crystal, symmetry, system, theory, remark, result, experiment
Fe6SiN2, "P-31m, #162", under an applied pressure of 15 GPa, r²SCAN, -, net spin moment 1.3 μB/atom, -
Ru2Mo5, "C2/m, #12", -, r²SCAN, -, density 10.65 g/cm³; average nearest-neighbor distance ⟨dNN⟩ 2.655 angstrom; lattice constant a 12.34 angstrom; b-axis lattice constant 2.750 angstrom; unit cell dimension c 6.824 angstrom; angle between the a and c axes of the conventional cell 113.4 degrees, -
Hf2NbCr3N6, "P3m1, #156", under an applied pressure of 10 GPa, PBEsol+DMFT, -, largest long-lived d-shell local moment in the paramagnetic state 2.320 Bohr magnetons; max. instantaneous d moment 2.694 Bohr magnetons, -
Cd3MgTe4, "I-42m, #121", -, r²SCAN, -, conduction-band effective mass 0.13 m_0, -
Ga3In8, "C2/m, #12", -, PET-OMAD-S (machine-learned potential), doubtful: it relaxed to a cell whose proportions differ from the given one's by over 8%, compression modulus 44 GPa, -
carbon dioxide (CO2), "Pbcn, #60", under an applied pressure of 1.5 GPa, r2SCAN0, -, calculated min. direct gap 9.550 eV, -
AsSe2, "R-3m, #166", -, r2SCAN+D4, doubtful: it includes the strain energy of another functional's geometry, formation energy per atom 0.0 eV atom⁻¹, -
Pt4GeTe5, "R-3m, #166", "+2.4% biaxial strain in (11-20), no Poisson relaxation", GGA-PBEsol, -, calculated bandgap 0.0 eV, -
Sc4AgNi2Zn, R-3m, -, r2SCAN-L, doubtful: it includes the strain energy of another functional's geometry, formation energy per atom -0.4 eV atom⁻¹, -
Zn4MgS3Se2, "Imm2, #44", -, RS-DDH, -, calculated bandgap 3.2 eV, -
scandium dioxide (ScO2), "C2/m, #12", biaxially strained by +1.2% in the (001) plane, HSE12, -, calculated min. direct gap 6.008 eV; harmonic average of the effective mass of holes over crystal directions 1.639 m_0; total energy per atom referenced to zero strain 2.988 meV/atom; mean in-plane normal stress in the tension-positive convention 3.752 GPa, -
Al2Cu3Ti5, "P3m1, #156", -, EAM (force field), -, c44 27.33 GPa; polycrystalline Poisson's ratio ν (Hill average) 0.346; polycrystalline longitudinal elastic wave velocity vl 5.115 km/s; vt (polycrystal) 2.483 km/s; Debye temperature (elastic) 329.1 K, -
chalcopyrite AgGaS2, I-42d, -, MN12-SX, -, calculated min. direct gap 2.175 eV; harmonic average of the effective mass of holes over crystal directions 0.528 m_0, "band gap 2.67 eV (powder, UV-visible diffuse reflectance)"
Al2CuNi, "P4/mmm, #123", -, HSE06, -, V/N 12 Å^3/atom, -
Cu2AgO4, "P-1, #2", "P-1 chemical order, 50% hetero-pairs", MACE-MPA-0 (machine-learned potential), doubtful: it relaxed to a cell whose proportions differ from the given one's by over 8%, V/N 13 Å^3/atom, -
PoPBr, "P3m1, #156", -, vdW-DF-cx, -, lowest optical phonon frequency at Γ (imaginary shown as negative) 79.89 cm^-1, -
C2H4N4, "P2_1/c, #14", -, rVV10, -, harmonic average of the effective mass of holes over crystal directions 5.138 m_0, -
xenon (Xe), "P6_3/mmc, #194", under an applied pressure of 3 GPa, HSEsol, -, calculated bandgap 7.4 eV, Xe (Fm-3m) at ambient pressure: optical gap 8.37 eV (n=1 exciton in vacuum-ultraviolet absorption)
Ti15In6Bi2As, Fmmm, -, r²SCAN, -, formation energy per atom -0.3 eV atom⁻¹, -
1T-niobium disulfide, "P-3m1, #164", -, rMS-RPBEl, doubtful: it includes the strain energy of another functional's geometry, ΔE (vs. R3m phase) 26.88 meV/atom, -
K2MgH4, I4/mmm, -, SevenNet-0 (machine-learned potential), -, modulus of rigidity (Hill average) 18.77 GPa; E_VRH 46.35 GPa; c11 61.66 GPa; c12 16.74 GPa; c13 18.77 GPa; c33 36.99 GPa, -
LiRu2Nb, "Fm-3m, #225", -, r²SCAN, -, c44 60.46 GPa; polycrystalline Poisson's ratio ν (Hill average) 0.350; polycrystalline longitudinal elastic wave velocity vl 5.600 km/s; vt (polycrystal) 2.690 km/s; Debye temperature (elastic) 372.9 K, -
carbon disulfide (CS2), "Cmce, #64", biaxially strained by -1.6% in the (001) plane, rVV10, -, E_onset (α = 10 μm⁻¹) 2.890 eV; R(589 nm) 21.74 %; real part of the complex refractive index at 589 nm 2.747; k at 589 nm 0.000; real part of the complex refractive index at 193 nm 1.753; k at 193 nm 0.270, -
IrZnF6, "R-3, #148", -, SevenNet-l3i5 (machine-learned potential), without LO-TO splitting, highest Γ-point phonon frequency 600 cm^-1, -